Calculated properties

Within GGA-PBEsol, Ca3AsPO8 (#160) ([11-20] axis strained uniaxially by +3%) is found to have an atomic volume of 12.2 Å3/atom. Cs2GeCl3I3 (#160) ([0001] axis strained uniaxially by -0.75%) was studied in r²SCAN, where its computed band gap equals 0.48 eV. ordered Sn0.25Ge0.25Si0.5O2 (#10) ([010] axis strained uniaxially by +1%) was studied in GGA-PBEsol, where its computed band gap equals 2.02 eV. In2GaAlSe6 (P-6m2) was studied in HSE, where its computed band gap equals 0.00 eV. Within GGA-PBEsol, Cd2STe (P3m1) is found to have a single-crystal elastic constant C44 of 11.96 GPa, a Voigt-Reuss-Hill Poisson ratio ν_VRH of 0.370, a longitudinal sound speed in the polycrystalline material of 3.507 km/s, a polycrystalline transverse sound velocity of 1.592 km/s and a Debye temperature (elastic) of 173.8 K. WRuN2 (#166) was studied in GGA-PBEsol, where its atomic volume equals 9.8 Å3/atom. In experiments on unstrained HfO2 (phase not stated), the density is 10.2 g/cm³. t-hafnium(IV) oxide (under biaxial strain of -0.75% in the (001) plane) was studied in GGA-PBE, where its lattice constant a equals 3.562 Å, its lattice parameter c equals 5.246 Å, its ρ equals 10.51 g/cm^3, its mean nearest-neighbour distance equals 2.056 Å, its d_min(O–first shell) equals 2.056 Å and its longest O bond length in the first coordination shell equals 2.056 Å. Experimentally, MgF2 (P42/mnm) has a formation enthalpy of -1124 kJ/mol (298 K, experimental value from the JANAF tables). pyrite-type magnesium difluoride was studied in PET-MAD-S 1.6+D3(BJ) (machine-learned potential), where its E_f equals -3.83 eV/atom. Within LDA (VWN)+SOC, niggliite (SnPt) is found to have an average DOS within approximately ±0.2 eV of the Fermi level of 0.382 states/eV per atom and a ⟨vF⟩ of 9.191 10⁵ m/s. CuEuP (#194) (cell parameters taken from BaCuP) was studied in LDA (remark: doubtful), where its average DOS within approximately ±0.2 eV of the Fermi level equals 1.116 states/eV per atom and its spin polarisation of the electronic states near the Fermi level equals 82.15 %. An atomically thin sheet of platinum ditelluride (biaxial strain ε∥ = +2%) was studied in optB88-vdW, where its E_vac − E_VBM equals 4.98 eV. NbTaO5 (#25) (sheared by +1.8% between the [010] and [100] axes) was studied in PBE0@PBE, where its computed band gap equals 4.56 eV. Lu2Ge2O5 (P-3m1) was studied in PET-MAD-S 1.6 (machine-learned potential), where its atomic volume equals 15.9 Å3/atom. ordered NiSi0.25Ge0.75 (#6) (under biaxial strain of +2% in the (010) plane) was studied in GGA-PBE, where its computed band gap equals 0.00 eV. Sn2Au3Ag3 (#6) was studied in AM05 (remark: doubtful: it includes the strain energy of another functional's geometry), where its E_f equals -0.09 eV/atom. Within LDA, VSSe (#187) (under biaxial strain of +2% in the (0001) plane) is found to have a computed band gap of 0.00 eV. In the lab, Al2MgC2 (P-3m1) shows a volume of 11.49 Å³/atom (298 K, diffraction). Within GGA-PBE, T2-Al2MgC2 is found to have an atomic volume of 11.6 Å3/atom. CsKAgBiBr6 (F-43m) was studied in WC, where its computed band gap equals 1.07 eV. Within GGA-PBEsol, TiHfMgO5 (#38) is found to have a mh* (harmonic average over directions) of 3.008 m0. Within r²SCAN, tungsten mononitride (#186) (sheared by +3% between the [0001] and [1-100] axes) is found to have a mean nearest-neighbour distance of 1.998 Å, a d_min(N–first shell) of 1.998 Å and a longest N bond length in the first coordination shell of 2.092 Å. Zn2CuNi (#47) was studied in GGA-PBEsol, where its average DOS within approximately ±0.2 eV of the Fermi level equals 0.413 states/eV per atom and its ⟨vF⟩ equals 6.536 10⁵ m/s. Co2CdO3 (#156) was studied in PET-OMat-S (machine-learned potential) (remark: not the ground state), where its softest optical mode frequency at q = 0 (negative if unstable) equals 45.40 cm-1. Al7Ni5Co2 (#10) (under biaxial strain of +1.2% in the (010) plane) was studied in LDA, where its atomic volume equals 11.4 Å3/atom. Within LDA, ordered In0.5GaAl0.5O3 (#8) ([010] axis strained by +3%, remaining dimensions unchanged) is found to have a me* of 0.24 m0. Within GLLB-SC, HgBaF4 (#166) (remark: doubtful) is found to have a mh* (harmonic average over directions) of 3.034 m0. PtCo2Si6 (#71) (cell parameters taken from Co2NiSi6) was studied in LDA, where its average DOS within approximately ±0.2 eV of the Fermi level equals 0.217 states/eV per atom. Within GGA-PBEsol, an atomically thin sheet of arsenious sulfide (uniaxial strain εyy = -1%, y in-plane and ⊥ shortest lattice vector) is found to have a lattice constant a of 4.160 Å, a cell length b of 11.28 Å, a mean nearest-neighbour distance of 2.268 Å, a thickness d from the bottommost to the topmost atom of 2.672 Å, a d_min(S–first shell) of 2.259 Å and a longest S bond length in the first coordination shell of 2.305 Å. Zr2N2O (#139) (at 3 GPa) was studied in GGA-PBEsol, where its computed smallest direct gap equals 1.905 eV. In experiments on MoN (P63mc), the volume is 10.01 Å³/atom (diffraction). δ-molybdenum mononitride (#186) was studied in r²SCAN, where its atomic volume equals 10.1 Å3/atom. Within r²SCAN, CrNb3TaN5 (#160) (at 4 GPa) is found to have an average DOS within approximately ±0.2 eV of the Fermi level of 0.419 states/eV per atom, a spin polarisation of the electronic states near the Fermi level of 3.83 % and a max. atomic spin moment ms of 2.463 μ_B. Within r²SCAN, ordered Ta0.2Nb0.8N (#38) is found to have a lattice constant a of 2.879 Å, a cell length b of 2.951 Å, a lattice parameter c of 25.55 Å, a ρ of 9.525 g/cm^3, a mean nearest-neighbour distance of 2.225 Å and a d_min(N–first shell) of 2.210 Å. Within GGA-PBEsol, rock-salt hafnium(IV) carbide (#225) is found to have an atomic volume of 12.3 Å3/atom.